[PBE+D3(BJ)] CuInP2Se6 in No. 163, freestanding sheet, 1 layer thick: cleavage energy Ecl = 0.36 J/m^2
[HSE06@PBE] Al2As2GaP(100) surface in No. 44, 5.9 Å thick: electron affinity χ = 4.84 eV
[HSEsol] In4P3As in Amm2, Sb substituting for As, 1 in 4: calculated width of the largest electronic gap close to EF = 0.665 eV, calculated energy of the lowest unoccupied state relative to the highest occupied state = 0.665 eV
[DFT-PBE] PbSSeSn(11-20) surface in No. 160, 6.4 Å thick: electron affinity χ = 3.91 eV
[HSE06@PBE] SSeW in No. 156: calculated width of the largest electronic gap close to EF = 1.303 eV, calculated energy of the lowest unoccupied state relative to the highest occupied state = 1.303 eV [experimental value: SSeW (R3m): optical gap 1.77 eV (film, 1 layer, 295 K, micro-photoluminescence peak)]
[DFT (LDA)] In2GaP3 in P3m1, (11-20) surface, 8.1 Å film: ionisation energy = 5.46 eV
[SevenNet-0 (machine-learned potential)] B20 MnSi: formation enthalpy = -0.49 eV atom⁻¹ [experimental value: formation enthalpy -58.8 kJ/mol (298 K)]
[DFT (LDA)] MgSe2Zn(11-20) surface in No. 156, 6.1 Å thick (remark: doubtful: it includes the strain energy of another functional's geometry): specific surface energy = 0.51 J/m^2